1. niobium phosphide (P6$_3$/mmc), input structure: wurtzite (B4): HSE06 theoretical band gap 0.00 eV [expt.: NbP (non-centrosymmetric tetragonal, I41md): band gap = 0 eV (metallic, no gap)]
2. ordered In$_{0.5}$Ga$_{0.5}$P (P3m1): r²SCAN+rVV10 theoretical smallest direct gap 1.045 eV [expt.: In0.5Ga0.5P (alloy, F-43m): band gap = 1.92 eV (298 K, totally disordered alloy, near 1:1 Ga:In)]